DFT results

Hf3TeS5 [P31m] / r2SCAN meta-GGA (remark: doubtful: it includes the strain energy of another functional's geometry) / E_form -1.69 eV/atom
Te3As4 [R-3m], biaxially strained by +1.2% in the (0001) plane / SCAN+rVV10 / cell volume per atom 25.1 Å^3/atom
Sc2HfO [P63/mmc] / HSEsol / calculated VBM–CBM gap 0.00 eV
Mn2Pt2Ni7 [C2/m] / r2SCAN meta-GGA / net spin moment 1.19 Bohr magnetons per atom
Rh6PdPt [Cmmm] / DFT (PBEsol) / density of electronic states g(E) within roughly 0.2 eV on either side of the Fermi level 1.472 states/eV per atom / isotropic shear modulus μ (Hill approximation) 148.3 GPa / aggregate Young's modulus Y (VRH) 378.9 GPa / ν_H 0.277 / polycrystalline longitudinal sound velocity 5.904 km s⁻¹ / polycrystalline shear wave velocity 3.277 km s⁻¹
Sc6PtS2 [P-62m] / DFT-LDA / density of electronic states g(E) within roughly 0.2 eV on either side of the Fermi level 1.209 states/eV per atom
Au5NiSb [P4/mmm], on the lattice of Au5NiAs / DFT (PBEsol) / B_0 176 GPa
Ni2Ag3 [Immm], cell parameters taken from Ni2Cu3 / DFT (PBEsol) / density of electronic states g(E) within roughly 0.2 eV on either side of the Fermi level 0.756 states/eV per atom / isotropic shear modulus μ (Hill approximation) 106.3 GPa / aggregate Young's modulus Y (VRH) 298.4 GPa / ν_H 0.403 / polycrystalline longitudinal sound velocity 6.964 km s⁻¹ / polycrystalline shear wave velocity 2.809 km s⁻¹
Mn3Ge [Pm-3m], +1.5% uniaxial deformation along [001] / WC / cell volume per atom 11.8 Å^3/atom
Sn2ZnO3 [P21/m] / DFT-LDA (remark: doubtful: it includes the strain energy of another functional's geometry) / E_form -1.42 eV/atom
La2In2O4I3Br [I4mm] / rev-vdW-DF2 / E_form -2.07 eV/atom
Mg2Ge2P3As [C2] / DFT (PBEsol) (remark: doubtful) / ε(0) 12.7
Ir2PtNi [Pmm2] / vdW-DF2 (remark: doubtful: it includes the strain energy of another functional's geometry) / E_form 0.15 eV/atom
C6H14Cl4CoAs2 [P21/c] / HSE06+D3 / calculated VBM–CBM gap 4.68 eV
SrAu2GeO4 [I222], -3% uniaxial strain along [010] / HSE06 hybrid DFT / cell volume per atom 16.8 Å^3/atom
ZnTlN3O6 [R3], cell parameters taken from CdTlN3O6 / HSE06+BSE / electron–hole binding energy of the lowest direct excitonic state 2.588 eV / E_X (lowest bright state) 3.199 eV
SrBi2O4 [C2/m] / r2SCAN+D3(BJ) / minimum first-shell distance around O 2.015 angstrom / distance from O to its farthest first-shell neighbor 2.281 angstrom
MoRu2Al6 [Fmmm] / DFT (PBEsol) / cell volume per atom 14.2 Å^3/atom
In2Si2O7 [C2/m], biaxially strained by -4.5% in the (010) plane / DFT (PBEsol) / cell volume per atom 11.6 Å^3/atom; vs experimental value: unstrained In2Si2O7 (C2/m): volume = 11.89 Å³/atom (300 K, diffraction)
alpha-SnSe / r2SCAN+rVV10 / calculated E_g^dir 1.141 eV; vs experimental value: smallest direct gap = 1.05 eV (orthorhombic layered Pmcn, 300 K, polarised white-light reflection/transmission)
Pd3Se4 [Fd-3m] / DFT (PBEsol) / lowest Γ-point phonon frequency excluding acoustic modes (imaginary reported as negative) 80.74 cm-1
MoSnSSe3 [Cm] / HSE06 hybrid DFT / density of electronic states g(E) within roughly 0.2 eV on either side of the Fermi level 0.183 states/eV per atom
C18H12P4 [P-1] / HSE06+D3 / calculated VBM–CBM gap 1.46 eV
Ir3SiO8 [Immm] / MACE-MPA-0 (machine-learned potential) / B_0 256 GPa
CH7N7O4 [Pc], biaxially strained by +1.2% in the (001) plane / r2SCAN+D3(BJ) / cell volume per atom 9.0 Å^3/atom; vs experimental value: unstrained CH7N7O4 (Pc): volume = 9.59 Å³/atom (293 K, diffraction)
HfFe2Pd9 [P4/mmm], biaxially strained by +2% in the (110) plane / HSE06 hybrid DFT / net spin moment 0.75 Bohr magnetons per atom
Ga3Se2S [Immm] / PET-MAD-S 1.6 (machine-learned potential) (remark: without LO-TO splitting) / ω_max(Γ) 176 cm-1
Ta8Nb2Pd [C2/m] / r2SCAN meta-GGA / density of electronic states g(E) within roughly 0.4 eV on either side of the Fermi level 0.918 states/eV per atom
MnCoPd2Ni2 [P2/m], -1.5% uniaxial strain along [010] / HISS (remark: doubtful: the cell isn't fully relaxed) / cell volume per atom 13.8 Å^3/atom
Ca3NiMnO6 [R-3c], biaxially strained by -1.2% in the (11-20) plane / LAK (remark: not the ground state) / net spin moment 0.45 Bohr magnetons per atom
Li2CaPbCl6 [R3], +3% uniaxial deformation along [0001] / DFT (PBEsol) / m_e* 1.12 m₀
Cs2AgGeBr5Cl [I4mm] / HSE06 hybrid DFT / B_0 24 GPa